Ba4In6O13 (Iba2, #45); r²SCAN; net magnetic moment μ 0.00 μB per atom
inverse Heusler AlCoFe2; r²SCAN; intermediate-to-maximum principal plasma frequency ratio 1; α_sol (flat surface) 38 %; light transmittance τ_v of a layer of thickness 200 nm under daylight illumination 0.00 %; plasmonic figure of merit −ε′/ε″ at 555 nm 0.12; reflectivity at 555 nm 57 %; variation of reflectance R with polarisation at 555 nm 0 points
BKO2 (R-3c, #167); r²SCAN+rVV10; ΔE_f -2.50 eV atom⁻¹; vs experiment: formation enthalpy = -981.6 kJ/mol (298.15 K)
BiITe (P3m1, #156); HSE06; calculated electronic band gap 1.70 eV; vs experiment: band gap = 0.36 eV (trigonal polar layered, optical spectroscopy)
HgK2SnTe4 (I-42m, #121); r²SCAN; ΔE_f -0.70 eV atom⁻¹
Ag3SnTe3 (R-3, #148); HSEsol; calculated electronic band gap 0.00 eV
orthorhombic CaO6Ta2; r²SCAN; G-modulus 85 GPa; E-modulus 213 GPa
N4PbSiZn2 (Pmn2_1, #31); HSE06; lattice thermal conductivity along the most conductive direction at 300 K from the Boltzmann transport equation with HSE06 32.60 W/(m K)
wollastonite-type CaGeO3; HSE06, with r²SCAN's spin-orbit correction; calculated bandgap of the photodiode absorber 5.42 eV
LiNb3O8 (P2_1/c, #14), temperature: 300; HSE06; lattice thermal conductivity along the c axis at 300 K (BTE, HSE06) 2.14 W/(m K)
BaSrMgP2 (Cmc21), (011) surface; r²SCAN+rVV10; surface energy γ 0.86 J m-2
BaFe2O4 (Cmc2_1, #36); Boltzmann equation in r²SCAN+U (remark: without scattering by spins); κ_L,max/κ_L,min at 300 K from the r²SCAN+U phonon BTE 1.21; lattice thermal conductivity along the least conductive direction at 300 K (BTE, r2SCAN+U) 2.08 W/(m K); κ_l,avg at T = 300 K from r²SCAN+U 2.28 W/(m K)
Ti3Ni4Zn (R-3m); r²SCAN (remark: the magnetic order is undecided); largest local moment 0.14 μB; saturation magnetic polarisation J_s 0.00 T; spin polarization ratio at the Fermi energy (absolute value) 0.00 %; ferromagnetic stabilization energy relative to the lowest competing magnetic order 0.0 meV per magnetic atom
Zr5Ti7O24 (Pc); r²SCANh; volume 10.6 Å³ per atom
BaLa8Ir5 (I4/m); r²SCAN, intrinsic part, bands filled at 300 K; spin-Hall conductivity (SHC) at the r²SCAN level 224 ħ/e S/cm; collinear spin Hall conductivity from r2SCAN with spins parallel to the spin current 94 ħ/e S/cm
Ag2CdSSe3Si (Cm, #8); r²SCAN+rVV10; ΔE_f -0.44 eV atom⁻¹
C14 WBe2 (P63/mmc); r²SCAN; net magnetic moment μ 0.00 μB per atom
SeSn3Te2 (P-3m1, #164), (21-32)-oriented surface; r²SCAN+rVV10; surface energy γ 0.35 J m-2
bixbyite In2O3; r²SCAN; calculated electronic band gap 1.66 eV; vs experiment: band gap = 2.8 eV (cubic, direct)
3R-AlCuO2; r²SCAN; lowest mode Grüneisen parameter among Γ-point phonons above 50 cm⁻¹ -0.45; Grüneisen parameter γ of the highest Γ-point mode 1.09; dω/dP of the highest-frequency Γ-point mode 4.62 cm⁻¹ per GPa; highest zone-centre vibrational wavenumber excluding the longitudinal-optical (LO) shift 773 1/cm; frequency–pressure slope of the highest-lying Raman line 4.62 cm⁻¹ per GPa; bulk modulus from hydrostatic compression 182 GPa; vs experiment: highest zone-centre phonon = 767 cm⁻¹ (delafossite, powder, Raman spectroscopy)
As3Ba5O13 (P6_3/m, #176); r²SCAN; bulk elastic modulus 63 GPa
MgZnSe2 (Pmn21); HSE06; calculated electronic band gap 2.98 eV
AlGa3N4 (Cm, #8); r²SCAN; volume 11.1 Å³ per atom
MgO6Ta2 (Pbcn, #60); HSE06; lattice thermal conductivity along the most conductive direction at 300 K from the Boltzmann transport equation with HSE06 8.17 W/(m K)
Ba2CaCoCr2F14 (C2/c, #15); r²SCAN+U (remark: without scattering by spins); BTE-calculated LTC along the a axis at 300 K using r2SCAN+U 1.08 W/(m K); lattice thermal conductivity along the b axis at 300 K (BTE, r2SCAN+U) 1.52 W/(m K); lattice thermal conductivity along the c axis at 300 K (BTE, r2SCAN+U) 1.25 W/(m K); maximum directional κ_L at 300 K from the r2SCAN+U phonon Boltzmann transport equation 1.52 W/(m K); average κ_L at 300 K without isotope scattering (r2SCAN+U, phonon BTE) 1.28 W/(m K)
SrRh6Si4 (P-6m2), (20-21) surface; r²SCAN; surface energy γ 1.77 J m-2
LuSnZn (P6_3/mmc, #194); isotropic Eliashberg theory in r²SCAN; T_c obtained from the isotropic Eliashberg equations with the r²SCAN functional 0.0 K
chalcopyrite GeP2Zn (I-42d, #122), temperature: 300, mass of: P, mass: 74.9; Boltzmann equation in r²SCAN, with P's mass set to 74.9; wave-like tunneling fraction of the lattice thermal conductivity at 300 K from the Boltzmann transport equation in r2SCAN with the mass of one element altered 0.97 %; relative weight of four-phonon processes in the scattering of heat-conducting phonons at 300 K after changing the mass of one atomic species (r2SCAN Boltzmann transport) 6.8 %; phonon mean free path at 50% cumulative lattice thermal conductivity at 300 K (BTE, r2SCAN, one element's mass changed) 195.3 nm; lattice thermal conductivity along the a axis at 300 K from the Boltzmann transport equation in r2SCAN with the atomic mass of one element changed 28.41 W/(m K); κ_l,b (300 K, BTE, r2SCAN, mass substitution on one element) 28.41 W/(m K); κ_L along c at 300 K (r2SCAN BTE, mass of one atomic species changed) 28.35 W/(m K)
GaSiO3 (I41/a); r²SCANh; calculated electronic band gap 4.35 eV
Ni5GeO4(BO3)2 (Pmc21), (120) surface; r²SCAN+U; surface energy γ 1.11 J m-2
Ni3O8Zn2 (C2/m, #12); phonons at Γ and the response to a field (r²SCAN+U); relative permittivity ε_r (static, AMSET input) 13.5; effective polar optical phonon energy 47 meV
O4SiZn2-III; Boltzmann equation in r²SCAN; relative coherence contribution to the lattice thermal conductivity at 300 K (BTE, r2SCAN) 1.90 %; ratio of largest to smallest principal lattice thermal conductivity at 300 K from the phonon Boltzmann equation at the r²SCAN level 1.45; κ_lat along the lowest-conductivity axis (T = 300 K, BTE, r²SCAN) 8.83 W/(m K); r2SCAN BTE mode-averaged phonon linewidth normalized by frequency at 300 K 1.25 %; directionally averaged lattice thermal conductivity κ_L at 300 K from the r2SCAN phonon BTE 11.46 W/(m K)